AgLi₂Y₃ [P4/mmm] / PET-MAD-S 1.6 (machine-learned potential) / volume: 24.9 Å³ per atom
AgCu2Al4 [I4/mmm] / MS1 / volume: 15.4 Å³ per atom
VLiNaKSe₄ [I-4] / r²SCAN+D3(BJ) / volume: 26.5 Å³ per atom
PbO₂ (lead dioxide) [C2/m] / r²SCAN / volume: 14.7 Å³ per atom [lab value: PbO2 (P42/mnm): volume 13.88 Å³/atom (diffraction)]
Ag₂MgBa [R-3m] / SOGGA / volume: 27.1 Å³ per atom
MnP-type platinum monogermanide / rMS-RPBEl / volume: 16.2 Å³ per atom [lab value: volume 16.08 Å³/atom (diffraction)]
Ti2WSi2 [P4/mbm] / GGA-PBEsol / volume: 14.4 Å³ per atom
Ga₃BNAs₃ [Cm] / HSE / volume: 17.6 Å³ per atom